Q: What does r2SCAN+rVV10 give for Mg3ZnSb8 (C222)?
A: The enthalpy of formation is -0.18 eV atom⁻¹.

Q: What does DFT-r2SCAN give for Be2TiO4 (Cmce, No. 64)?
A: The net magnetization is 0.00 μ_B/atom.

Task: estimate the DFT-r2SCAN result for chalcopyrite silver indium ditelluride (temperature: 300).
Answer: highest principal lattice thermal conductivity (LTC) at room temperature from an r2SCAN phonon BTE calculation 1.97 W/mK, direction-averaged phonon thermal conductivity of the isotopically pure crystal at room temperature from the Boltzmann transport equation with r2SCAN 1.85 W/mK, τ_4ph⁻¹/τ_tot⁻¹ for heat-carrying modes (r2SCAN-BTE, T = 300 K) 31.0 %, cutoff MFP giving half of the total lattice thermal conductivity at room temperature by the BTE with the r2SCAN meta-GGA 133.2 nm, BTE-calculated LTC along the a axis at room temperature using r2SCAN 1.78 W/mK and b-axis lattice thermal conductivity at room temperature from the Boltzmann transport equation with r2SCAN 1.78 W/mK
In experiments on it, the thermal conductivity is 2.05 W/(m K) (polycrystal, 295 K, laser flash).

Q: What does DFT-r2SCAN give for Ni8Pt (Immm, No. 71)?
A: The enthalpy of formation is -0.01 eV atom⁻¹.

Task: estimate the r2SCAN+rVV10 result for Tl2PdAs4Se6S2 (P-1, No. 2).
Answer: modulus of elasticity in shear 8.8 GPa and modulus of elasticity 23.4 GPa

Q: What does DFT-r2SCAN give for Ca3B7C11 (Amm2, No. 38)?
A: The net magnetization is 0.00 μ_B/atom.

Task: estimate the DFT-r2SCAN result for Ag2AlBO4 (I-4, No. 82).
Answer: net magnetization 0.00 μ_B/atom

Task: estimate the r2SCAN+rVV10 result for the CsGaS2-mC16 (110) surface.
Answer: surface energy γ 0.21 J m⁻²

Task: estimate the r2SCAN+rVV10 result for In4SnTe4 (I-4).
Answer: cell volume per atom 35.9 A^3/atom

Task: estimate the Boltzmann equation in PET-MAD, on a structure that the potential relaxed and DFT didn't result for Rb2HgZn2GeTe6 (C2/c, No. 15) (temperature: 300).
Answer: ratio of coherences' conductivity κ_C to total lattice thermal conductivity at room temperature (Boltzmann equation, machine-learned force field) 43.32 %, four-phonon scattering fraction for heat-carrying phonons at room temperature (BTE, MLIP) 14.1 %, κ-weighted median phonon MFP (MLIP, BTE, 300 K) 12.5 nm, κ_L along a at room temperature (MLIP, BTE) 0.40 W/mK, b-axis lattice thermal conductivity at room temperature (machine-learned interatomic potential, phonon BTE) 0.32 W/mK and c-axis lattice thermal conductivity at room temperature from the Boltzmann transport equation with a machine-learned potential 0.22 W/mK

Q: What does DFT-PBEsol give for Sc2Hg2O (Fd-3m, No. 227)?
A: The net magnetization is 0.00 μ_B/atom.

Task: estimate the DFT-r2SCAN result for cesium hexafluorostannate(IV) (Cs2SnF6) (P-3m1, No. 164).
Answer: net magnetization 0.00 μ_B/atom